First-principles data

SrGaGeN3 (space group P21, no. 4) / r2SCAN / formation energy: -0.68 eV atom⁻¹
Sc3P (space group Cmcm, no. 63) / PBEsol / formation energy: -0.86 eV atom⁻¹
Ta5Ga2N (space group I4/mmm, no. 139) / r2SCAN / formation energy: -0.36 eV atom⁻¹
Nb2CP (space group P63/mmc, no. 194) / r2SCAN / formation energy: -0.89 eV atom⁻¹
Nb2CoB2 (space group P4/mbm) / r2SCAN / formation energy: -0.66 eV atom⁻¹
ε-NiIn (space group P6/mmm, no. 191) / r2SCAN / formation energy: -0.22 eV atom⁻¹; vs experimental value: formation enthalpy = -47.35 kJ/mol (298.15 K, experimental value quoted from Schmid)
Fe5Co4Al (space group P4/mmm) / r2SCAN / formation energy: -0.21 eV atom⁻¹
ScInTeO6 (space group P321, no. 150) / r2SCAN+rVV10 / formation energy: -2.21 eV atom⁻¹
MgTi3N (space group Pm-3m) / r2SCAN / formation energy: -0.78 eV atom⁻¹
pyrochlore Y2Ge2O7 / r2SCAN / formation energy: -2.85 eV atom⁻¹
CsCl-type YRh / r2SCAN / formation energy: -0.87 eV atom⁻¹; vs experimental value: formation enthalpy = -152 kJ/mol
Ca2Mn2ZnAs2O2 (space group I4/mmm) / r2SCAN / formation energy: -1.57 eV atom⁻¹
ErOsIr (space group Imma, no. 74) / r2SCAN / formation energy: -0.65 eV atom⁻¹
Y4HfC9 (space group I4/mmm, no. 139) / r2SCAN / formation energy: -0.35 eV atom⁻¹
Ti7C3 (space group R-3m, no. 166) / r2SCAN / formation energy: -0.64 eV atom⁻¹
Sc6Al2O (space group Fm-3m, no. 225) / r2SCAN / formation energy: -0.96 eV atom⁻¹